{"compound": "MnAg8Cu2", "space_group": "C2/m", "method": "r2SCAN", "mean atomic volume [Å³/atom]": 16.1}
{"compound": "SnGe2SiO8", "space_group": "Cmmm", "method": "MACE-MPA-0 (machine-learned potential)", "min. optical phonon freq. at Γ (imag. as negative) [cm^-1]": 160.8}
{"compound": "Sc6PSb5", "space_group": "C2/m", "method": "r2SCAN", "average nearest-neighbor distance at the 6-coordinate Sb site [Å]": 2.932}
{"compound": "Zn2Si2PSb2As", "space_group": "P1", "system": "P1 site ordering, fraction of unlike pairs = 67%", "method": "HSE12", "theoretical band gap [eV]": 1.73}
{"compound": "TlZn2Nb", "space_group": "P4/mmm", "method": "MS-B86bl", "enthalpy of formation [eV/atom]": 0.05}
{"compound": "SiO2", "space_group": "P6222", "method": "r2SCAN", "mean atomic volume [Å³/atom]": 13.7, "observed": "volume = 13.23 Å³/atom (diffraction)"}
{"compound": "NbTaK2O6", "space_group": "Cm", "system": "+2% uniaxial deformation along [001], cell otherwise fixed", "method": "PBEsol", "remark": "without LO-TO splitting", "ω_max(Γ) [cm^-1]": 816}
{"compound": "C2H12Al2N2", "space_group": "P2_1/c", "method": "MVS", "CBM effective mass [m₀]": 0.97}
{"compound": "Ag2CdSiS4", "space_group": "Pmn21", "method": "PBE0", "theoretical direct gap Eg,dir [eV]": 2.931, "observed": "band gap = 2.56 eV (powder, diffuse reflectance)"}
{"compound": "Ag3CoSc4", "space_group": "P4/mmm", "method": "PET-OMat-S (machine-learned potential)", "B0 [GPa]": 87}
{"compound": "In4AlN4As", "space_group": "R3m", "system": "+2.4% uniaxial strain along [0001]", "method": "PET-OMat-S (machine-learned potential)", "mean atomic volume [Å³/atom]": 16.9}
{"compound": "VO", "space_group": "P-62m", "method": "TASK", "remark": "doubtful: the run may have ended in a false, metastable or unconverged electronic or spin state", "magnetic moment per atom [μ_B/atom]": 0.51}
{"compound": "WTiO4", "space_group": "C2/m", "method": "PBEsol", "mean atomic volume [Å³/atom]": 12.2}
{"compound": "BiBa3O", "space_group": "Pm-3m", "method": "MN12-SX", "theoretical band gap [eV]": 0.00}
{"compound": "ZnMgO2", "space_group": "R-3m", "method": "PBEsol+D3(BJ)", "theoretical band gap [eV]": 2.60, "observed": "Mg0.5Zn0.5O (alloy): band gap = 4.5 eV (film)"}
{"compound": "Ti2VSi2C5", "space_group": "P3m1", "system": "+1.5% (11-20) biaxial strain", "method": "HSE06", "remark": "doubtful: the cells may be in different spin or electronic states, so their differences needn't come from the stated change", "magnetic moment per atom [μ_B/atom]": 0.10}